Formula & Space group & Case & Method & Remark & Result & experiment \\
\hline
Hf$_4$AuCuAl$_6$ & C2/m & - & MACE-MPA-0 (machine-learned potential) & - & heat of formation -0.49 eV per atom & - \\
indium trichloride & - & freestanding sheet, at the lattice parameters of InBr$_3$ & PET-OMAD-S (machine-learned potential) & without LO-TO splitting & top zone-centre optical mode 269 1/cm & - \\
Fe$_7$Co$_6$Ni & P2/m & (001)-plane biaxial strain: +1% & DFT (PBEsol) & - & DOS within ~0.4 eV of E$_F$ 0.853 states/eV per atom; spin polarization ratio near the Fermi energy -64.46 %; max. atomic spin moment m$_s$ 2.790 μ_B & - \\
SnSi$_7$C$_5$Ge$_3$ & Pm & (010)-plane biaxial strain: -0.75% & DFT (PBEsol) & - & cell volume per atom 13.5 Å3/atom & - \\
L12 Fe$_3$Pt & Pm$\bar{3}$m & (001) in-plane biaxial strain of +2%, no out-of-plane cell relaxation & DFT (r2SCAN) & - & DOS within ~0.2 eV of E$_F$ 0.968 states/eV per atom; mean Fermi velocity ⟨v$_F$⟩ 2.813 10⁵ m/s; spin polarization ratio near the Fermi energy -77.01 %; max. atomic spin moment m$_s$ 3.137 μ_B; average in-plane stress (tensile positive) 6.715 GPa & unstrained Fe3Pt (ordered fcc, Pm-3m): ordered moment 2.7 μB (for Fe) \\
MnBr2 & C2/m & - & DFT (PBE) & - & magnetic moment 0.00 μ_B/atom & - \\
W$_2$Se$_3$S & - & freestanding sheet, +2% uniaxial strain along the shortest lattice vector & WC & - & calculated min. direct gap 1.531 eV & - \\
4H-zinc(II) sulfide & - & relaxed from P63mc polymorph 2 & Stillinger-Weber (force field) & - & cell volume per atom 19.7 Å3/atom & volume 19.81 Å³/atom (4-layer polytype, diffraction) \\